Calculated properties

Mn2Sb(100) in #129, 7.7 Å thin film by r2SCAN meta-GGA (remark: not the ground state; doubtful: the cells may differ in a second way, such as a distortion that only some of them made, so their differences needn't come from the stated change) -> electronic density of states near the Fermi level (within about 0.2 eV) 0.595 states/eV per atom, spin polarisation near the Fermi level -19.35 %, max. atomic spin moment ms 3.808 μB
HfNiSi2(100) in #31, 7.7 Å thin film by DFT (PBEsol) -> electronic density of states near the Fermi level (within about 0.2 eV) 0.403 states/eV per atom
YScN2(010) in #12, 6.7 Å thin film by DFT (PBE) -> average nearest-neighbor distance 2.131 Å, film thickness measured between the outermost atomic centers 5.058 Å, shortest interatomic distance 2.056 Å
GeBi2Te4, neutral Ge-on-Te antisite (next to 6 Bi) in a sheet, under +3% of biaxial strain in its plane, 28-atom cell by DFT (PBE) (remark: doubtful) -> work function φ 5.02 eV
GaSe in #187 by DFT-LDA -> calculated energy gap 0.74 eV [experiment: band gap = 2.0 eV (300 K)]
diamond cubic Si(111), film thickness: 15.7 Å, termination: H by SCAN -> electron affinity 3.81 eV
CuSe in #129, isolated sheet, N = 2 layers by PBE+D3 -> work function φ 5.34 eV
YPb2VO6 in Amm2 by DFT (PBEsol) -> lattice constant a 7.506 Å, unit cell dimension b 6.191 Å, lattice parameter c 6.563 Å, crystal density 7.079 g/cc, average nearest-neighbor distance 1.975 Å, shortest interatomic distance 1.676 Å
SnTe2 in I41/amd, neutral Sn-on-Te antisite, 24-atom cell, Te-rich by r2SCAN+rVV10 (remark: doubtful: it includes the strain energy of another functional's geometry) -> ΔEf 0.48 eV
Y2VPO8 in #119 by DFT-LDA -> effective mass of electrons 1.63 m0
cubic BaSnO3, In(Sn), 1 in every 8 substituted by PET-OMat-S (machine-learned potential) -> substitutional energy 1.64 eV
TiGe2O6 in #5 by DFT (PBEsol) -> speed of sound (shear waves, polycrystal) 2.046 km s⁻¹, Debye characteristic temperature from elastic data 278.8 K